First-principles data

Bi2S2Te (space group C2/m)
functional: N12
remark: doubtful: it includes the strain energy of another functional's geometry
E_f: -0.22 eV per atom

Y2AuGe (space group Amm2)
functional: PET-OMAD-S (machine-learned potential)
E_f: -0.94 eV per atom

TaZr2Te6 (tantalum zirconium telluride) (space group P-3m1)
functional: r2SCAN+D3(BJ)
E_f: -0.81 eV per atom

full-Heusler InFeCo2
functional: DFT-PBEsol
E_f: 0.07 eV per atom

AlInSbBi (space group Pmm2)
functional: vdW-DF2
E_f: -0.14 eV per atom

Pb3GeSn2 (space group P3m1)
functional: LAK
E_f: 0.11 eV per atom

Ga3B2P5 (space group Imm2)
functional: DFT (LDA)
remark: doubtful: it includes the strain energy of another functional's geometry
E_f: -0.29 eV per atom

ZnV2Te4 (zinc vanadium telluride) (space group C2/m)
functional: r2SCAN+rVV10
remark: doubtful: it includes the strain energy of another functional's geometry
E_f: -0.47 eV per atom

ScAs3Se4Te2 (space group Cm)
functional: r2SCAN+D3(BJ)
E_f: -0.48 eV per atom

intermetallic Hf2Ag (space group I4/mmm)
functional: AM05
E_f: -0.13 eV per atom

Zn5MgS4Te2 (space group Cm)
functional: PBEsol+D3
remark: doubtful: it includes the strain energy of another functional's geometry
E_f: -0.65 eV per atom

BeHg2ZnTe4 (beryllium mercury zinc telluride) (space group Pmm2)
functional: DFT (r2SCAN)
E_f: -0.32 eV per atom

intermetallic AgCu2Al (space group I-4m2)
functional: r2SCAN+SOC
E_f: -0.07 eV per atom

Sn3AuN (space group Pm-3m)
functional: DFT (r2SCAN)
E_f: 0.60 eV per atom

PbSiO4 (space group I-4)
functional: hybrid DFT (HSE06)
E_f: -1.71 eV per atom

Ti2HfS2Se4 (space group P3m1)
functional: DFT (r2SCAN)
remark: doubtful: it includes the strain energy of another functional's geometry
E_f: -1.45 eV per atom

β-Li3N (space group P63/mmc)
functional: DFT-PBEsol
E_f: -0.43 eV per atom
experiment: Li3N (P6/mmm): formation enthalpy = -164.56 kJ/mol, or -0.42639 eV/atom (298 K)

TaNb5C3 (tantalum niobium carbide) (space group R3)
functional: DFT (r2SCAN)
E_f: -0.64 eV per atom

Pd9CdIn2 (space group P-3m1)
functional: SevenNet-0 (machine-learned potential)
E_f: -0.39 eV per atom

Al6C3Te2S (space group C2)
functional: DFT-PBEsol
E_f: -0.16 eV per atom

Ni4BP (space group P4/mmm)
functional: DFT (r2SCAN)
E_f: -0.37 eV per atom

tin disulfide (SnS2) (space group Pbcn)
functional: hybrid DFT (HSE06)
E_f: -0.21 eV per atom
experiment: SnS2 (P-3m1): formation enthalpy = -150 kJ/mol (298 K, thermochemical tables)

In5N2PAs2 (space group R3m)
functional: DFT (LDA)
remark: doubtful: it includes the strain energy of another functional's geometry
E_f: 0.00 eV per atom

AuScTe2 (space group I-42d)
functional: PET-MAD-S 1.6+D3(BJ) (machine-learned potential)
E_f: -0.68 eV per atom

intermetallic CdCrSn (space group P4/nmm)
functional: optB86b-vdW
remark: doubtful: it includes the strain energy of another functional's geometry
E_f: 0.24 eV per atom

intermetallic In2SnBi2 (space group C2/m)
functional: DFT (LDA)
remark: doubtful: it includes the strain energy of another functional's geometry
E_f: 0.02 eV per atom

Ba2AgSi (barium silver silicide) (space group R3m)
functional: MS-B86bl
E_f: -0.32 eV per atom

V2NSb (space group P63/mmc)
functional: PET-OMAD-S (machine-learned potential)
E_f: -0.68 eV per atom

In4N3Sb (space group Pm)
functional: AM05
remark: doubtful: it includes the strain energy of another functional's geometry
E_f: 0.27 eV per atom

TeSeO6 (space group Pnn2)
functional: MACE-MPA-0 (machine-learned potential)
E_f: -0.68 eV per atom

Hf2CN (space group Pmmn)
functional: r2SCAN+SOC
E_f: -1.59 eV per atom

intermetallic Ca4PdZn (space group P4/mmm)
functional: SG4
E_f: -0.26 eV per atom